Calculated properties

With r2SCAN+rVV10, we obtain for kagome Fe3Sn2 [R-3m] a volume of 16.1 Å³ per atom. With HSE06 hybrid DFT, we obtain for terbium iron garnet [Ia-3d] a volume of 11.9 Å³ per atom. As measured, it has a volume of 12.02 Å³/atom (diffraction).